DFT results

Q: What does DFT (PBE) give for AgIn₃ (P6₃/mmc, no. 194) (remark: doubtful)?
A: The DOS near E_F (about ±0.2 eV) is 0.408 states/eV per atom.

When CaTiO3 (orthorhombic perovskite, Pnma) is measured, the smallest direct gap is 3.5 eV (Gamma-Gamma, approximate).
Task: estimate the GW (G0W0 from LDA) result for CaTiO3 (P4mm).
Answer: calculated direct gap E_g,dir 4.819 eV

As measured, SiC (phase not stated) has a formation enthalpy of -15 kcal/mol, or -0.325 eV/atom (298 K).
Q: What does DFT (PBE) give for SiC (Cm, no. 8)?
A: The ΔE_f is 0.46 eV per atom.

Experimentally, Mo0.5W0.5Se2 (monolayer, P63/mmc) has an optical gap of 1.57 eV (monolayer, 300 K, photoluminescence).
Q: What does DFT-LDA give for MoWSe₄ (P6̄m2, no. 187)?
A: The calculated electronic band gap is 0.73 eV.

Task: estimate the DFT-LDA result for V₂CN (R3̄m, no. 166) (on the lattice of Ti2CN).
Answer: calculated electronic band gap 0.00 eV

Q: What does SevenNet-l3i5 (machine-learned potential) give for CeLaTa2Te2 (P4mm)?
A: The frequency of the lowest Γ-point optical mode (negative values denote imaginary frequencies) is 27.72 cm-1.

Task: estimate the DFT (PBEsol) result for InAl₂BP₄ (P3m1, no. 156) (+1.5% uniaxial strain along [0001], other dimensions held).
Answer: frequency of the lowest Γ-point optical mode (negative values denote imaginary frequencies) 52.37 cm-1

In experiments on V2C (Pbcn), the volume is 10.99 Å³/atom (diffraction).
Task: estimate the DFT (PBE) result for V₂C (P3̄m1, no. 164).
Answer: average volume per atom 10.9 A^3/atom

Q: What does DFT (PBE) give for stannite Cu₂CdSnS₄?
A: The average volume per atom is 21.9 A^3/atom.

Task: estimate the DFT (PBEsol) result for CsTlF2 (P4/mmm).
Answer: effective mass of electrons 0.43 m_e

Q: What does optB88-vdW give for PbZrO₂Se (P4/mmm, no. 123) (at 2.5 GPa)?
A: The effective mass of electrons is 0.13 m_e.

When unstrained Cu2Sb (P4/nmm) is measured, the volume is 16.28 Å³/atom (diffraction).
Task: estimate the PET-OMAD-S (machine-learned potential) result for cuprostibite (Cu₂Sb) (-1% uniaxial strain along [110]).
Answer: average volume per atom 15.7 A^3/atom

Q: What does DFT (PBE) give for LaFe2BiO6 (R32) (remark: doubtful: it includes the strain energy of another functional's geometry)?
A: The ΔE_f is -1.89 eV per atom.

Q: What does DFT (PBE) give for FeMnSSe (R3m, no. 160) (on the lattice of MgMnSSe)?
A: The DOS near E_F (about ±0.2 eV) is 0.929 states/eV per atom, the Fermi velocity averaged over the Fermi surface is 2.568 10⁵ m/s, the spin polarization around the Fermi energy is -41.85 % and the max. atomic spin moment m_s is 4.174 Bohr magnetons.

Experiment gives ThGa (Pnma) a = 16.346, b = 4.136, c = 6.053 Å (diffraction, on the paper's own axes).
Task: estimate the r2SCAN meta-GGA result for ThGa (Pnma) (+0.75% uniaxial strain along [001]).
Answer: lattice constant a 16.38 Å, lattice parameter b 4.120 Å, cell parameter along the c axis 6.117 Å, theoretical density 9.712 g/cc, mean NN distance 2.876 Å and minimum first-shell distance around Th 3.125 Å

Q: What does GFN1-xTB (tight binding) give for In3AlN4 (Pm)?
A: The average volume per atom is 16.1 A^3/atom.

Task: estimate the DFT-LDA result for TaNbC₂ (P6̄, no. 174) (+3% biaxial strain in the (0001) plane).
Answer: strain perpendicular to the (0001) plane -2.441 %

Q: What does DFT (PBEsol) give for Pb₂HfZrO₆ (I4mm, no. 107)?
A: The theoretical density is 9.086 g/cc, the mean NN distance is 2.132 Å, the lattice constant a is 5.814 Å, the cell parameter along the c axis is 8.436 Å and the average of the 6 shortest interatomic distances from the Zr site is 2.090 Å.

Q: What does DFT (PBE) give for Co₂NiPtCu₄ (P4mm, no. 99)?
A: The ΔE_f is 0.04 eV per atom.

Q: What does DFT-LDA give for HfTiC₂ (Cmmm, no. 65)?
A: The average volume per atom is 11.3 A^3/atom.

Q: What does DFT (PBE) give for Sm₄Co₃Hg₈Ga₈ (P4/mmm, no. 123)?
A: The average volume per atom is 20.8 A^3/atom.

Task: estimate the DFT (PBE) result for ZnZrO₃ (R3c, no. 161) (remark: doubtful: it includes the strain energy of another functional's geometry).
Answer: ΔE_f -2.52 eV per atom

Q: What does DFT (PBEsol) give for Mo₂IrCu (Pmm2, no. 25) (at 6 GPa)?
A: The lattice constant a is 2.687 Å, the lattice parameter b is 4.331 Å, the cell parameter along the c axis is 4.725 Å, the theoretical density is 13.52 g/cc, the mean NN distance is 2.661 Å and the minimum first-shell distance around Ir is 2.650 Å.

Q: What does PET-MAD-S 1.6 (machine-learned potential) give for SiGe₃ (P4̄m2, no. 115) (-1% biaxial strain in the (001) plane)?
A: The elastic strain energy is 1.550 meV/atom and the average in-plane normal stress (+ tensile, − compressive) is -1.173 GPa.